Calculated properties

When cubic titanium monocarbide is calculated with AM05, the volume per atom is 9.9 Å3/atom. As measured, it has a volume of 10.13 Å³/atom (diffraction).